Simulation summary

Q: What does HSEsol give for zinc aluminate spinel (remark: the highest of several)?
A: The νLO(Γ) is 850 cm⁻¹.

Q: What does B3LYP give for bismuth copper selenium oxide (P4/nmm, No. 129)?
A: The Debye temperature θD is 190 K.
When BiCuOSe (P4/nmm) is measured, the Debye temperature is 243 K (from elastic constants).

Task: estimate the vdW-DF3-opt2 result for K2Ca(CO3)2 (R-3m).
Answer: bulk elastic modulus 54 GPa
Measurements on it find a bulk modulus of 46.9 GPa (single crystal, 295 K, single-crystal and powder synchrotron XRD in a diamond anvil cell).

Q: What does vdW-DF3-opt2 give for ytterbium hexaboride (Pm-3m, No. 221)?
A: The atomic volume is 9.9 Å³/atom.